TaMoN2 (Pmm2) was studied in r²SCAN, where its unit cell dimension a equals 2.867 Å, its b-axis lattice constant equals 2.908 Å and its c lattice constant equals 5.029 Å. Within PBE+D3, InGaSeTe (R3m) (remark: doubtful: it includes the strain energy of another functional's geometry) is found to have a ΔH_f of -0.39 eV per atom. Within GGA-PBE, Cu2Al3(10-11) surface (R-3m) (9.8 Å film) (remark: doubtful) is found to have an electronic density of states near the Fermi level (within about 0.2 eV) of 0.309 states/eV per atom. Cd8Zn3HgS2Se10 (P1) was studied in GGA-PBE, where its unit cell dimension a equals 8.196 Å, its b-axis lattice constant equals 8.526 Å and its c lattice constant equals 11.03 Å. Within GGA-PBE, L10 AuAg(110) surface (4.1 Å film) is found to have an electronic density of states near the Fermi level (within about 0.2 eV) of 0.345 states/eV per atom. Pt replacing Ir (Pt_Ir) in IrSn2 (Fm-3m) (25% Pt) was studied in GGA-PBEsol (remark: doubtful), where its electronic density of states near the Fermi level (within about 0.4 eV) equals 0.336 states/eV per atom. A neutral Sn-on-Fe antisite defect (Sn_Fe) in L21 VFe2Sn (32-atom cell, from the pure elements) was studied in r²SCAN (remark: not the ground state; doubtful: it includes the strain energy of another functional's geometry), where its formation enthalpy equals 3.42 eV. BaPbTiSnO6 (F-43m) was studied in MACE-MPA-0 (machine-learned potential), where its cell volume per atom equals 13.5 Å³/atom. LaAlTa2O8 (Cm) was studied in MACE-MPA-0 (machine-learned potential), where its Debye temperature (elastic) equals 275.1 K. K2ZnCdO3 (P21) was studied in GGA-PBE (remark: doubtful: it includes the strain energy of another functional's geometry), where its K2Cd2O3–K2Zn2O3 mixing energy (P21/c endmembers as reference) equals -1.711 meV per atom. TaSnS3Se (Pm) was studied in DFT-LDA, where its electronic density of states near the Fermi level (within about 0.2 eV) equals 0.372 states/eV per atom. A neutral vacancy on the Te sublattice (V_Te) in a sheet of Sb2SeTe2 (35-atom cell) was studied in GGA-PBEsol (remark: doubtful), where its ionisation energy equals 4.63 eV. Within PBE+D4, rock-salt SrO (Fm-3m) (remark: doubtful: it includes the strain energy of another functional's geometry) is found to have a ΔH_f of -2.80 eV per atom. Experimentally, SrO (Fm-3m) has a formation enthalpy of -592 kJ/mol, or -3.068 eV/atom (298 K, Kubaschewski thermochemical tables). A neutral native N interstitial (N_i) in Re2N (P63/mmc) (24-atom cell, N-rich) was studied in MACE-MPA-0 (machine-learned potential), where its formation enthalpy equals 2.41 eV. Within r²SCAN, rock-salt SrS (Fm-3m) is found to have an electron band mass of 0.42 m_e. HfO2(100) surface (P42/nmc) (5.3 Å film) was studied in vdW-DF-cx (remark: doubtful: it includes the strain energy of another functional's geometry), where its γ_surf equals 2.16 J m⁻².